Simulation summary

1. MnNi<sub>2</sub> (space group #164): PBE C<sub>13</sub> 132.0 GPa, C<sub>33</sub> 450.1 GPa, C<sub>44</sub> 101.0 GPa, ν (Hill average) 0.312, longitudinal wave speed c<sub>L</sub> in a polycrystal 6.594 km s⁻¹, transverse elastic wave velocity in the polycrystal 3.445 km s⁻¹
2. TiNbCN (space group #123): PBEsol C<sub>13</sub> 136.9 GPa, C<sub>33</sub> 668.4 GPa, C<sub>44</sub> 167.2 GPa, ν (Hill average) 0.233, longitudinal wave speed c<sub>L</sub> in a polycrystal 9.212 km s⁻¹, transverse elastic wave velocity in the polycrystal 5.438 km s⁻¹ [experimental value: TiNbCN (alloy, Fm-3m): Poisson's ratio = 0.22 (sound velocity)]